Simulation summary

TiAlN2 (P-4m2, tetragonal)
functional: PBEsol
unit-cell parameter a: 3.169 angstrom
cell length c: 4.482 angstrom
mass per unit volume: 3.794 g/cm³
nearest-neighbor distance averaged over all atoms: 1.929 angstrom

bcc barium, +1.2% strain applied along the [111] axis
functional: PBEsol
unit-cell parameter a: 4.899 angstrom
mass per unit volume: 3.879 g/cm³
nearest-neighbor distance averaged over all atoms: 4.231 angstrom
shortest Ba–neighbor distance in the first coordination shell: 4.231 angstrom
longest Ba–neighbour distance in the first coordination sphere: 4.279 angstrom
average transverse strain: -0.072 %
observed: unstrained Ba (bcc, Im-3m): density 3.59 g/cm³ (293 K, X-ray diffraction); unstrained Ba (cI2, Im-3m): a = 5.025 Å

InBPSb (R3m, rhombohedral), +3% biaxial strain parallel to (0001)
functional: PBEsol
unit-cell parameter a: 4.016 angstrom
cell length c: 19.35 angstrom
mass per unit volume: 5.131 g/cm³
nearest-neighbor distance averaged over all atoms: 2.211 angstrom
shortest P–neighbor distance in the first coordination shell: 1.952 angstrom
longest P–neighbour distance in the first coordination sphere: 1.952 angstrom

rock salt scandium monosulfide, pressurized to 8 GPa
functional: PBEsol
unit-cell parameter a: 5.039 angstrom
mass per unit volume: 3.998 g/cm³
nearest-neighbor distance averaged over all atoms: 2.520 angstrom
shortest S–neighbor distance in the first coordination shell: 2.520 angstrom
longest S–neighbour distance in the first coordination sphere: 2.520 angstrom
volume strain εV: -6.122 %
observed: ScS (Fm-3m) at ambient pressure: density 3.59 g/cm³ (pycnometry); ScS (NaCl type, Fm-3m) at ambient pressure: a = 5.165 Å

AlBP2 (R3m, rhombohedral), -0.8% strain applied along the [0001] axis
functional: PBEsol
unit-cell parameter a: 3.510 angstrom
cell length c: 17.70 angstrom
mass per unit volume: 2.631 g/cm³
nearest-neighbor distance averaged over all atoms: 2.071 angstrom
shortest B–neighbor distance in the first coordination shell: 1.957 angstrom
longest B–neighbour distance in the first coordination sphere: 2.112 angstrom

zinc-blende CdTe (F-43m), at 4 GPa
functional: PBEsol
unit-cell parameter a: 6.323 angstrom
mass per unit volume: 6.306 g/cm³
nearest-neighbor distance averaged over all atoms: 2.738 angstrom
shortest Te–neighbor distance in the first coordination shell: 2.738 angstrom
longest Te–neighbour distance in the first coordination sphere: 2.738 angstrom
volume strain εV: -7.642 %
observed: CdTe (F-43m) at ambient pressure: density 5.85 g/cm³ (polycrystal, hot-pressed); CdTe (β, cubic, F-43m) at ambient pressure: a = 6.48 Å

purple plague (AuAl2) (Fm-3m, cubic), pressurized to 5 GPa
functional: PBEsol
unit-cell parameter a: 5.924 angstrom
mass per unit volume: 8.017 g/cm³
nearest-neighbor distance averaged over all atoms: 2.565 angstrom
shortest Au–neighbor distance in the first coordination shell: 2.565 angstrom
longest Au–neighbour distance in the first coordination sphere: 2.565 angstrom
volume strain εV: -3.893 %
observed: AuAl2 (C1, Fm-3m) at ambient pressure: density 7.5 g/cm³; AuAl2 (face-centred cubic, Fm-3m) at ambient pressure: a = 6 Å

ordered Sn0.25Si0.75 (P3m1, trigonal), -2.4% biaxial strain parallel to (0001)
functional: r²SCAN
unit-cell parameter a: 3.928 angstrom
cell length c: 6.745 angstrom
mass per unit volume: 3.739 g/cm³
nearest-neighbor distance averaged over all atoms: 2.398 angstrom
shortest Sn–neighbor distance in the first coordination shell: 2.499 angstrom
longest Sn–neighbour distance in the first coordination sphere: 2.596 angstrom

Zn2SeTe (P-4m2), at 4 GPa
functional: PBEsol
unit-cell parameter a: 4.066 angstrom
cell length c: 5.715 angstrom
mass per unit volume: 5.927 g/cm³
nearest-neighbor distance averaged over all atoms: 2.455 angstrom
shortest Zn–neighbor distance in the first coordination shell: 2.424 angstrom
longest Zn–neighbour distance in the first coordination sphere: 2.550 angstrom

cubic cadmium fluoride
functional: PBEsol
unit-cell parameter a: 5.377 angstrom
mass per unit volume: 6.428 g/cm³
nearest-neighbor distance averaged over all atoms: 2.328 angstrom
shortest F–neighbor distance in the first coordination shell: 2.328 angstrom
longest F–neighbour distance in the first coordination sphere: 2.328 angstrom
observed: a = 5.398 Å (CaF2 type, powder, 303 K, X-ray diffraction), density 6.33 g/cm³ (298 K)

KZnAs (P63/mmc, hexagonal)
functional: PBEsol
unit-cell parameter a: 4.197 angstrom
cell length c: 10.16 angstrom
mass per unit volume: 3.844 g/cm³
nearest-neighbor distance averaged over all atoms: 2.786 angstrom
observed: a = 4.23, c = 10.234 Å (diffraction)

2H-copper indium oxide
functional: r²SCAN
unit-cell parameter a: 3.312 angstrom
cell length c: 11.59 angstrom
mass per unit volume: 6.348 g/cm³
nearest-neighbor distance averaged over all atoms: 1.923 angstrom

brucite (MgH2O2), +0.5% strain applied along the [11-20] axis
functional: PBE+D3(BJ)
unit-cell parameter a: 3.154 angstrom
cell length c: 4.581 angstrom
mass per unit volume: 2.446 g/cm³
nearest-neighbor distance averaged over all atoms: 1.191 angstrom
shortest O–neighbor distance in the first coordination shell: 0.965 angstrom
longest O–neighbour distance in the first coordination sphere: 0.965 angstrom
observed: unstrained MgH2O2 (brucite, P-3m1): a = 3.13, c = 4.74 Å, density 2.4 g/cm³ (synthetic)

ZrPtGe (F-43m, cubic), pressurized to 12 GPa
functional: PBEsol
unit-cell parameter a: 5.997 angstrom
mass per unit volume: 11.06 g/cm³
nearest-neighbor distance averaged over all atoms: 2.597 angstrom
shortest Zr–neighbor distance in the first coordination shell: 2.597 angstrom
longest Zr–neighbour distance in the first coordination sphere: 2.597 angstrom
volume strain εV: -6.293 %

BaAlSiH (P3m1, trigonal), -0.8% strain applied along the [0001] axis
functional: PBEsol
unit-cell parameter a: 4.306 angstrom
cell length c: 5.041 angstrom
mass per unit volume: 3.967 g/cm³
nearest-neighbor distance averaged over all atoms: 2.140 angstrom
shortest Si–neighbor distance in the first coordination shell: 2.514 angstrom
longest Si–neighbour distance in the first coordination sphere: 2.514 angstrom
observed: unstrained BaAlSiH (P3m1): a = 4.309 Å (powder)

ordered InP0.5Sb0.5 (P-4m2, tetragonal)
functional: PBEsol
unit-cell parameter a: 4.379 angstrom
cell length c: 6.215 angstrom
mass per unit volume: 5.328 g/cm³
nearest-neighbor distance averaged over all atoms: 2.642 angstrom

GaAl2NP2 (P3m1, trigonal), -0.75% biaxial strain parallel to (0001)
functional: r²SCAN
unit-cell parameter a: 3.579 angstrom
cell length c: 9.039 angstrom
mass per unit volume: 3.305 g/cm³
nearest-neighbor distance averaged over all atoms: 2.147 angstrom
shortest P–neighbor distance in the first coordination shell: 2.269 angstrom
longest P–neighbour distance in the first coordination sphere: 2.353 angstrom

Li3Au (Fm-3m, cubic)
functional: r²SCAN
unit-cell parameter a: 6.256 angstrom
mass per unit volume: 5.907 g/cm³
nearest-neighbor distance averaged over all atoms: 2.709 angstrom
shortest Li–neighbor distance in the first coordination shell: 2.709 angstrom
longest Li–neighbour distance in the first coordination sphere: 2.709 angstrom
observed: a = 6.302 Å (diffraction)

InI (Cmcm), at 3 GPa
functional: PBEsol
unit-cell parameter a: 4.602 angstrom
b lattice parameter: 12.04 angstrom
cell length c: 4.505 angstrom
mass per unit volume: 6.432 g/cm³
nearest-neighbor distance averaged over all atoms: 3.136 angstrom
shortest I–neighbor distance in the first coordination shell: 3.136 angstrom
observed: InI (Cmcm): a = 4.75, b = 12.76, c = 4.91 Å (diffraction, on the paper's own axes); InI (orthorhombic, Cmcm) at ambient pressure: density 5.31 g/cm³ (298 K)

hexagonal molybdenum phosphide, +0.8% strain applied along the [0001] axis
functional: PBEsol
unit-cell parameter a: 3.198 angstrom
cell length c: 3.198 angstrom
mass per unit volume: 7.439 g/cm³
nearest-neighbor distance averaged over all atoms: 2.443 angstrom
shortest P–neighbor distance in the first coordination shell: 2.443 angstrom
longest P–neighbour distance in the first coordination sphere: 2.443 angstrom
observed: unstrained MoP (P-6m2): a = 3.223, c = 3.191 Å (diffraction), density 7.34 g/cm³

Al2BAs3 (I-4m2), -1.5% biaxial strain in the (110) plane
functional: PBEsol
unit-cell parameter a: 3.766 angstrom
cell length c: 16.37 angstrom
mass per unit volume: 4.143 g/cm³
nearest-neighbor distance averaged over all atoms: 2.290 angstrom
shortest B–neighbor distance in the first coordination shell: 2.185 angstrom
longest B–neighbour distance in the first coordination sphere: 2.185 angstrom

CaMg2Sb2 (P-3m1, trigonal)
functional: PBEsol
unit-cell parameter a: 4.642 angstrom
cell length c: 7.463 angstrom
mass per unit volume: 3.960 g/cm³
nearest-neighbor distance averaged over all atoms: 2.920 angstrom
mean separation ⟨d⟩ between antimony and its 7 closest neighbors: 3.019 angstrom
observed: a = 4.66, c = 7.58 Å (Al2CaSi2 type, X-ray diffraction), density 3.95 g/cm³ (Al2CaSi2 type, direct density measurement)

sodium hydride (Fm-3m, cubic), pressurized to 12 GPa
functional: PBEsol
unit-cell parameter a: 4.352 angstrom
mass per unit volume: 1.933 g/cm³
nearest-neighbor distance averaged over all atoms: 2.176 angstrom
shortest Na–neighbor distance in the first coordination shell: 2.176 angstrom
longest Na–neighbour distance in the first coordination sphere: 2.176 angstrom
volume strain εV: -25.08 %
observed: NaH (rock salt, Fm-3m) at ambient pressure: a = 4.88 Å (X-ray diffraction); NaH (rock-salt, Fm-3m) at ambient pressure: density 1.4 g/cm³

L12 Ag3In, pressurized to 7.5 GPa
functional: PBEsol
unit-cell parameter a: 4.055 angstrom
mass per unit volume: 10.92 g/cm³
nearest-neighbor distance averaged over all atoms: 2.867 angstrom
shortest Ag–neighbor distance in the first coordination shell: 2.867 angstrom
longest Ag–neighbour distance in the first coordination sphere: 2.867 angstrom
volume strain εV: -6.010 %
observed: Ag3In (Pm-3m) at ambient pressure: a = 4.144 Å (diffraction)

2H-silver aluminate, pressurized to 8 GPa
functional: PBEsol
unit-cell parameter a: 2.834 angstrom
cell length c: 12.06 angstrom
mass per unit volume: 6.604 g/cm³
nearest-neighbor distance averaged over all atoms: 1.936 angstrom
shortest O–neighbor distance in the first coordination shell: 1.895 angstrom
longest O–neighbour distance in the first coordination sphere: 2.060 angstrom
observed: AgAlO2 (P63/mmc) at ambient pressure: a = 2.896, c = 12.219 Å (structure determination)

β′-AgCd, -1.2% strain applied along the [111] axis
functional: r²SCAN
unit-cell parameter a: 3.339 angstrom
mass per unit volume: 9.829 g/cm³
nearest-neighbor distance averaged over all atoms: 2.861 angstrom
shortest Ag–neighbor distance in the first coordination shell: 2.861 angstrom
longest Ag–neighbour distance in the first coordination sphere: 2.902 angstrom
average transverse strain: 0.367 %
observed: unstrained AgCd (β', CsCl type, Pm-3m): a = 3.33 Å (298 K)

rock salt lanthanum phosphide
functional: PBEsol
unit-cell parameter a: 5.976 angstrom
mass per unit volume: 5.286 g/cm³
nearest-neighbor distance averaged over all atoms: 2.988 angstrom
mean separation ⟨d⟩ between phosphorus and its 6 closest neighbors: 2.988 angstrom
observed: a = 6.025 Å (NaCl type), density 5.22 g/cm³

rock-salt CaSe (Fm-3m)
functional: PBEsol
unit-cell parameter a: 5.868 angstrom
mass per unit volume: 3.913 g/cm³
nearest-neighbor distance averaged over all atoms: 2.934 angstrom
mean separation ⟨d⟩ between selenium and its 6 closest neighbors: 2.934 angstrom
observed: a = 5.92 Å (cF8), density 3.77 g/cm³ (B1)

cubic BAs (F-43m), +1.2% biaxial strain in the (111) plane
functional: PBEsol
unit-cell parameter a: 4.808 angstrom
mass per unit volume: 5.123 g/cm³
nearest-neighbor distance averaged over all atoms: 2.069 angstrom
shortest B–neighbor distance in the first coordination shell: 2.069 angstrom
longest B–neighbour distance in the first coordination sphere: 2.086 angstrom
relative change in the (111) interplanar spacing: -0.288 %
observed: unstrained BAs (F-43m): a = 4.779 Å (powder, 300 K, X-ray diffraction); unstrained BAs (zincblende, F-43m): density 5.22 g/cm³ (300 K)

ordered Ga0.5Al0.5N (P3m1, trigonal), +1% biaxial strain parallel to (11-20)
functional: PBEsol
unit-cell parameter a: 3.167 angstrom
cell length c: 5.151 angstrom
mass per unit volume: 4.666 g/cm³
nearest-neighbor distance averaged over all atoms: 1.919 angstrom
shortest Ga–neighbor distance in the first coordination shell: 1.941 angstrom
longest Ga–neighbour distance in the first coordination sphere: 1.975 angstrom

CuInTe2 (I-42d)
functional: PBEsol
unit-cell parameter a: 6.182 angstrom
cell length c: 12.39 angstrom
mass per unit volume: 6.079 g/cm³
nearest-neighbor distance averaged over all atoms: 2.620 angstrom
shortest Cu–neighbor distance in the first coordination shell: 2.555 angstrom
longest Cu–neighbour distance in the first coordination sphere: 2.555 angstrom
observed: a = 6.195, c = 12.39 Å (chalcopyrite), density 6.1 g/cm³ (chalcopyrite)

hexagonal H2CdO2, +2% biaxial strain parallel to (0001)
functional: PBE+D3(BJ)
unit-cell parameter a: 3.612 angstrom
cell length c: 4.497 angstrom
mass per unit volume: 4.785 g/cm³
nearest-neighbor distance averaged over all atoms: 1.244 angstrom
relative change in the (0001) interplanar spacing: -1.704 %
observed: unstrained H2CdO2 (brucite type, P-3m1): a = 3.499 Å; unstrained H2CdO2 (trigonal, P-3m1): density 4790 kg/m³ (288 K)